monoclinic SrZn₂F₆ in C2/m (-1.2% biaxial strain in the (001) plane) was studied in SevenNet-l3i5+D3(BJ) (machine-learned potential), where its cell volume per atom equals 14.9 Å³ per atom.

Within PET-OMAD-S (machine-learned potential), rhombohedral RbKCl₂ in R-3m is found to have a cell volume per atom of 32.6 Å³ per atom.

Within HSE, V2MoRe in F-43m is found to have a cell volume per atom of 13.9 Å³ per atom.

orthorhombic V₂Ni in Fmmm (+1% biaxial strain in the (010) plane) was studied in PET-OMat-S (machine-learned potential), where its E_strained − E_unstrained equals 2.117 meV atom⁻¹ and its average of the two in-plane principal stresses (tension taken as positive) equals 2.606 GPa.

Within r2SCAN0, orthorhombic InGa₃P₄ in Amm2 (on the lattice of InGa3As4) is found to have a computed smallest direct gap of 2.179 eV.

Within GGA-PBEsol, rhombohedral ZnIn₂SnO₆ in R3 (+2.4% uniaxial strain along [0001], other dimensions held) (remark: doubtful) is found to have an orientationally averaged electronic relative permittivity ε_r,∞ of 5.085 and a long-wavelength index of refraction (isotropic average) of 2.255.

Within r²SCAN, rhombohedral AlGaN₂ in R3m (+1.6% biaxial strain in the (0001) plane) is found to have a computed energy gap of 2.94 eV.

LiSr2CuO4 in P4/mmm was studied in r2SCAN+D4 (remark: doubtful), where its orientationally averaged electronic relative permittivity ε_r,∞ equals 4.566 and its long-wavelength index of refraction (isotropic average) equals 2.137.

Ta2FeZn3 in R-3m was studied in PBEsol+SOC (remark: not the ground state), where its net spin moment equals 0.00 μB per atom.

orthorhombic Na₃SrCa₂AsSb₂ in Amm2 was studied in PET-OMat-S (machine-learned potential), where its modulus of rigidity (Hill average) equals 22.83 GPa, its E_Hill equals 55.45 GPa, its highest Γ-point phonon frequency of the simulation cell equals 213.7 cm^-1, its E_mix (ref. Na₃Sr₃AsSb₂ and Na₃Ca₃AsSb₂, both P-62m) equals 1.582 meV atom⁻¹, its Voigt-Reuss-Hill Poisson ratio ν_VRH equals 0.214 and its longitudinal acoustic velocity (polycrystalline average) equals 4.205 km s⁻¹.

orthorhombic Pt₅Tl in Cmmm was studied in LDA, where its DOS near E_F (about ±0.2 eV) equals 0.960 states/eV per atom.

Within HSE, Y4SnN2S in P-6m2 is found to have a computed energy gap of 0.00 eV.

orthorhombic CsAuHgTe₂ in Cmme was studied in r²SCAN, where its E_f equals -0.57 eV atom⁻¹.

A15 Mo₃Ga was studied in vdW-DF2 (remark: doubtful: it includes the strain energy of another functional's geometry), where its E_f equals 0.06 eV atom⁻¹. In the lab, it shows a formation enthalpy of -66.4 kJ/mol (powder, high-temperature direct synthesis calorimetry).

KRb3Br3ClF4 in Amm2 was studied in GGA-PBEsol, where its static ε_r equals 9.4.

orthorhombic CuSiO₃ in Pmma was studied in rVV10 (remark: not the ground state; without LO-TO splitting), where its top zone-centre optical mode equals 1020 cm^-1.